orthorhombic Ti3TaAl8 (space group Imm2), +2% biaxial strain in the (010) plane; EAM (force field); energy relative to the unstrained cell: 1.839 meV/atom; mean in-plane stress, positive in tension: 0.779 GPa
orthorhombic HfW2TiO8 (space group Pmmm), -2.4% biaxial strain in the (010) plane, other dimensions held; r2SCAN; mean distance to the nearest neighbour: 1.970 Å; shortest distance from O to its first shell of neighbours: 1.951 Å; longest distance from O to its first shell of neighbours: 2.019 Å
wurtzite GaSb (space group P63mc), +1.2% biaxial strain in the (0001) plane; PBEsol; volume: 29.1 Å³ per atom
orthorhombic VNbO4 (space group Pmmm), +1% biaxial strain in the (001) plane; SevenNet-l3i5 (machine-learned potential); energy relative to the unstrained cell: 2.899 meV/atom; mean in-plane stress, positive in tension: 3.929 GPa
hexagonal hafnium monocarbide (HfC) (space group P6_3/mmc), at 10 GPa; CHGNet 0.3.0 (machine-learned potential); volume: 12.7 Å³ per atom
trigonal GaAlN2 (space group P3m1); HSE06; calculated band gap: 4.23 eV
orthorhombic Ca2NiAlO5 (space group Ima2); PBE+U; lattice constant a: 14.48 Å; lattice constant b: 5.687 Å; lattice constant c: 5.230 Å
trigonal SiGe (space group P3m1), -0.75% uniaxial strain along [0001]; HSE06@PBE; calculated band gap: 0.80 eV [lab value: Si0.5Ge0.5 (alloy, amorphous): optical gap 1.43 eV (film, hydrogenated a-Si,Ge:H, about 50 at.% Ge, magnetron sputtered, Tauc plot)]
trigonal selenium, -3.6% biaxial strain in the (0001) plane; PBE+D3(BJ); volume: 23.2 Å³ per atom [lab value: unstrained Se (P3121): volume 27.26 Å³/atom (diffraction)]
tetragonal MoO2Se (space group P4/mmm), at 10 GPa; PBE; lattice constant a: 3.720 Å; lattice constant c: 4.953 Å; density: 5.013 g/cm³; mean distance to the nearest neighbour: 2.014 Å; shortest distance from Se to its first shell of neighbours: 2.477 Å; longest distance from Se to its first shell of neighbours: 2.477 Å
η-AuSn4 (space group Ccce); PBEsol; longest distance from Sn to its first shell of neighbours: 3.026 Å
tetragonal Pb2HfTiO6 (space group P4/mmm); SevenNet-0+D3(BJ) (machine-learned potential); lowest optical phonon at the zone centre (negative if imaginary): -196.6 cm⁻¹
monoclinic Sn3S5Se (space group Cm); PBE+D3 (remark: doubtful); mean electron effective mass: 0.37 electron masses
monoclinic SnGeSb4Te8 (space group Cm), -0.5% biaxial strain in the (100) plane; PBE+D3(BJ); lattice constant a: 27.56 Å; lattice constant b: 4.263 Å; lattice constant c: 7.390 Å; density: 6.527 g/cm³; mean distance to the nearest neighbour: 2.978 Å; shortest distance from Sn to its first shell of neighbours: 2.972 Å
monoclinic ScInGa2O6 (space group Cm); PBE (remark: doubtful); hole mass (harmonic mean over directions): 0.997 m_e
trigonal W2MoO9 (space group P-3m1); PET-OMat-S (machine-learned potential); shear modulus (Hill average): 131.8 GPa; Young's modulus (Hill average): 326.9 GPa; elastic constant C11: 388.7 GPa; elastic constant C12: 92.88 GPa; elastic constant C13: 153.5 GPa; elastic constant C33: 311.8 GPa